Computed values

Q: What does r2SCAN give for a (101)-oriented Zr₄PdGa surface in P4/mcc?
A: The work function is 3.60 eV.

Task: estimate the r2SCAN result for KCu₂AsS₃ in P1̄.
Answer: density 3.89 g/cm³, energy above competing phases 12 meV/atom and cohesive energy 3.47 eV/atom

Q: What does r2SCAN give for interstitial B in AlHf4N3 in P63/mmc?
A: The binding energy of one added B atom is -0.49 eV, the volume that one added B atom takes up is -2.4 Å³ and the change of the cell's net moment with one B atom added is 0.00 μB.

Q: What does r²SCAN+U give for Ca₈Cr₇AsF₄₀ in P1̄?
A: The formation energy is -3.48 eV/atom.

Task: estimate the G₀W₀@HSE06 result for Bi₂Te₃ in R3̄m (start: HSE06).
Answer: least direct gap by G0W0 from HSE06 0.69 eV and excess of the least direct gap over the band gap by G0W0 from HSE06 0.00 eV
Experimentally, it has a smallest direct gap of 0.18 eV.

Task: estimate the r²SCAN+U result for MgVSi₂O₆ in C2/c.
Answer: density 3.65 g/cm³ and energy above competing phases 18 meV/atom

Q: What does HSE06+TS (on r²SCAN+rVV10's structures) give for Na₂Mg(SO₃)₂·2H₂O in P1̄ (scheme: MBD-FI, parts: layers) (remark: unreliable with an alkali metal)?
A: The exfoliation energy in HSE06+TS is 47.8 meV/Å².

Q: What does r2SCAN give for BaPtSb in P6̄m2?
A: The density is 8.42 g/cm³, the energy above competing phases is -65 meV/atom, the cohesive energy is 4.50 eV/atom and the states at Fermi level is 0.60 per eV per atom.

Task: estimate the r2SCAN result for Zn35FeO36 in P3m1.
Answer: magnetic moment 0.06 μB/atom

Task: estimate the r2SCAN result for Cs₂Mg₃SnP₄ in Cm.
Answer: density 3.44 g/cm³, energy above competing phases 22 meV/atom and cohesive energy 2.99 eV/atom

Task: estimate the r2SCAN result for post-perovskite CaSnO₃.
Answer: formation energy -2.47 eV/atom

Task: estimate the r²SCAN+U result for Ca₁₆CrMo₁₅O₄₈ in P1̄.
Answer: density 5.05 g/cm³ and energy above competing phases 5 meV/atom

Task: estimate the r2SCAN result for a (110)-oriented half-Heusler MgPdSb surface in F4̄3m.
Answer: adsorption energy of H by r2SCAN -0.15 eV

Q: What does HSEsol give for Tl₂₄Zn₇GeCl₄₀ in I4̄m2?
A: The volume is 27.6 Å³/atom.

Task: estimate the r2SCAN result for the V_In[0] defect in ScPt₂In₇ in I4/mmm.
Answer: change of the net moment by a vacancy 0.00 μB

Task: estimate the a Pourbaix diagram (r²SCAN+U, with tabulated energies of ions and oxides) result for Ba3YCr4(PO4)8 in C2 (pH: 7).
Answer: driving force to decompose in water at pH 7 and 1.23 V 0.17 eV per atom, share of its atoms other than O and H that dissolve or leave as gas at pH 7 and 1.23 V 50 % and volume of the solids with oxygen that it turns into at pH 7 and 1.23 V, over its own 0.6

Task: estimate the r²SCAN+rVV10 result for Sc4Bi3Te in P63/mmc.
Answer: formation energy -0.99 eV/atom

Task: estimate the r2SCAN result for the V_La[0] defect in LaRuGeH in P4/nmm (La-rich regime).
Answer: formation energy 4.87 eV

Task: estimate the r²SCAN+rVV10 result for Tl3BiTe in P21/m.
Answer: volume 33.9 Å³/atom

Task: estimate the r2SCAN result for Y11WF36 in P1 (remark: the magnetic order is undecided).
Answer: largest atomic moment 1.50 μB, magnetisation 0.06 T and lead of parallel spins over the best other order -1 meV per magnetic atom

Q: What does r²SCAN+rVV10 give for As₂Se₂S in C2/m?
A: The calculated band gap is 0.78 eV.
When As2Se2S (amorphous) is measured, the optical gap is 1.94 eV.

Task: estimate the r²SCAN+rVV10 result for RbTa(PO₄)₂ in C2/m.
Answer: elongation of the equilibrium shape 1.09, flatness of the equilibrium shape 2.763, share of the equilibrium shape on its main form of face 47 %, mean surface energy of the equilibrium shape 0.61 J/m², formation energy of a 5 nm particle -2.610 eV per atom and sphericity of the equilibrium shape 0.76

Q: What does LDA give for a (013)-oriented Ir₂Si surface in Pnma?
A: The surface energy is 2.39 J/m2.

Q: What does HSE06+D3 give for Ag₂SnTeS₂ in Cmc2₁?
A: The formation energy is -0.22 eV/atom.